First-principles data

zirconium oxide in No. 137, +1.2% biaxial strain in the (001) plane by PBEsol -> E<sub>strain</sub> 5.416 meV atom⁻¹, mean in-plane stress σ<sub>∥</sub> (positive = tensile) 6.545 GPa
Hf2Zr3NbN6 in P3m1 by revPBE -> average DOS within approximately ±0.4 eV of the Fermi level 0.281 states/eV per atom
In<sub>3</sub>GaAl<sub>2</sub>Sb<sub>6</sub> in No. 115, -2% biaxial strain in the (001) plane by PBEsol -> cell parameter a 4.399 Å, unit cell dimension c 19.29 Å, ρ<sub>calc</sub> 5.334 g/cm3, nearest-neighbor distance averaged over all atoms 2.694 Å, distance from antimony to the closest atom in its first coordination shell 2.656 Å, largest Sb–ligand distance in the first coordination shell 2.789 Å
SrMn<sub>3</sub>Ge<sub>4</sub>O<sub>12</sub> in No. 204 by r2SCAN -> total magnetic moment per atom 0.25 Bohr magnetons per atom
Sn<sub>2</sub>GeSeTe<sub>2</sub> in No. 164, -1% biaxial strain in the (10-10) plane by PET-MAD-S 1.6 (machine-learned potential) -> V/N 28.5 Å³/atom
ordered Ta<sub>0.5</sub>Nb<sub>0.5</sub>N in No. 187, P-6m2 order with 62% unlike pairs by PBE -> V/N 10.9 Å³/atom
PbFI in No. 129 by PBEsol -> V/N 26.4 Å³/atom; vs experiment: volume = 26.33 Å³/atom (293 K, diffraction)
Cs<sub>2</sub>LiAsI<sub>6</sub> in No. 123 by PW91 -> average DOS within approximately ±0.2 eV of the Fermi level 0.336 states/eV per atom
Hf<sub>2</sub>ZrNbN<sub>4</sub> in No. 10, -1.2% biaxial strain in the (001) plane by PBE -> largest Hf–ligand distance in the first coordination shell 2.222 Å, (001) out-of-plane strain 1.071 %
HfTaV<sub>2</sub>S<sub>8</sub> in No. 10 by PBE (remark: doubtful: the cells may be in different spin or electronic states, so their differences needn't come from the stated change) -> average DOS within approximately ±0.4 eV of the Fermi level 0.485 states/eV per atom
NaGeI<sub>3</sub> in No. 11 by LDA (remark: doubtful: it includes the strain energy of another functional's geometry) -> formation energy from the elements -0.88 eV per atom
GaAl<sub>2</sub>BN<sub>4</sub> in No. 6 by rSCAN -> electron band mass 0.33 mₑ
CdSnTe<sub>3</sub> in No. 160, +1.5% uniaxial strain along [1-100] by PET-OMat-S (machine-learned potential) -> E<sub>strain</sub> 0.785 meV atom⁻¹, uniaxial stress σ (positive in tension) 0.534 GPa
Li<sub>2</sub>NbPO<sub>6</sub> in No. 146 by MACE-MPA-0 (machine-learned potential) -> C<sub>44</sub> 18.26 GPa, Poisson's ratio from the Hill-averaged bulk and shear moduli 0.296, polycrystalline longitudinal sound velocity 5.996 km s⁻¹, aggregate shear-wave velocity V<sub>S</sub> 3.227 km s⁻¹, Debye temperature from elastic constants 496.0 K
Sc<sub>3</sub>Si<sub>6</sub>N<sub>11</sub> in No. 100 by PBEsol -> ρ<sub>calc</sub> 3.358 g/cm3, nearest-neighbor distance averaged over all atoms 1.781 Å, cell parameter a 9.695 Å, unit cell dimension c 4.814 Å, average distance from the Sc site to the atoms in its nearest-neighbour shell 2.329 Å
ordered Cd<sub>0.5</sub>Hg<sub>0.5</sub>Te in No. 156, -1% uniaxial strain along [11-20] by r2SCAN -> mean lateral strain ε<sub>lat</sub> 0.334 %
gold in No. 225 by PBE -> average DOS within approximately ±0.2 eV of the Fermi level 0.291 states/eV per atom, mean Fermi velocity ⟨v<sub>F</sub>⟩ 13.31 10⁵ m/s, direction-averaged Drude plasma frequency 8.757 eV, directionally averaged resistivity–mean free path product 8.652 10⁻¹⁶ Ω m²; vs experiment: plasma energy = 8.6 eV (Drude model)
CaPbSn<sub>2</sub>O<sub>6</sub> in No. 123 by PBEsol -> V/N 13.3 Å³/atom
Ta<sub>4</sub>Co<sub>7</sub>Ag in No. 12 by EAM (force field) -> G<sub>H</sub> 63.85 GPa, E<sub>VRH</sub> 171.7 GPa, Poisson's ratio from the Hill-averaged bulk and shear moduli 0.345, polycrystalline longitudinal sound velocity 4.628 km s⁻¹, aggregate shear-wave velocity V<sub>S</sub> 2.254 km s⁻¹, Debye temperature from elastic constants 315.1 K
RbSn<sub>2</sub>Sb<sub>3</sub>O<sub>12</sub> in No. 148 by LDA -> theoretical direct gap E<sub>g</sub>,dir 1.823 eV
VPdGa in No. 38 by PBE -> formation energy from the elements -0.32 eV per atom
Si<sub>2</sub>GeN<sub>4</sub> in No. 11, -1% uniaxial strain along [100] by LDA (remark: doubtful) -> electron band mass 0.50 mₑ
CaMg<sub>4</sub>Sc in No. 160 by PBE+U -> theoretical electronic band gap 0.00 eV
Sn2Si4C3Ge3 in Cm by LDA (remark: doubtful: it includes the strain energy of another functional's geometry) -> formation energy from the elements 0.39 eV per atom
HfMoN<sub>2</sub> in No. 156 by r2SCAN -> cell parameter a 2.974 Å, unit cell dimension c 17.13 Å, ρ<sub>calc</sub> 11.49 g/cm3, nearest-neighbor distance averaged over all atoms 2.224 Å
ordered Sc<sub>0.5</sub>Al<sub>0.5</sub>N in No. 33 by r2SCAN -> formation energy from the elements -1.74 eV per atom
ordered Sn<sub>0.5</sub>Si<sub>0.5</sub>C in No. 186 by PBE -> bulk modulus B 158 GPa
Sc<sub>2</sub>InN<sub>3</sub> in No. 12, +1.8% shear strain between [010] and [001] by HSE06 -> theoretical electronic band gap 2.62 eV
ordered Ge<sub>0.25</sub>Si<sub>0.75</sub>C in No. 8, +1% biaxial strain in the (001) plane by PBE -> largest C–ligand distance in the first coordination shell 1.941 Å, (001) out-of-plane strain -0.371 %
tetragonal yttrium oxide chloride, +3% biaxial strain in the (001) plane, other dimensions held by PBEsol (remark: without LO-TO splitting) -> top zone-centre optical mode 477 cm⁻¹
Zn<sub>2</sub>InAl<sub>3</sub>O<sub>8</sub> in No. 8, +2% uniaxial strain along [100], other dimensions held by PBE -> E<sub>strain</sub> 3.694 meV atom⁻¹, uniaxial stress σ (positive in tension) 5.782 GPa
hexagonal lanthanum(III) bromide by PBEsol -> theoretical direct gap E<sub>g</sub>,dir 3.098 eV; vs experiment: band gap = 5.9 eV